Calculated properties

We ran PBEsol on Fe3Co4Ni5 (Pmm2) (+5.4% shear strain between [001] and [010]) and found that its average nearest-neighbor distance ⟨dNN⟩ is 2.392 Å, its distance from iron to the closest atom in its first coordination shell is 2.383 Å and its largest Fe–ligand distance in the first coordination shell is 2.547 Å. We ran PBEsol on Ag (Fm-3m) and found that its cell volume per atom is 16.6 Å3/atom. In the lab, it shows a volume of 17.06 Å³/atom (diffraction).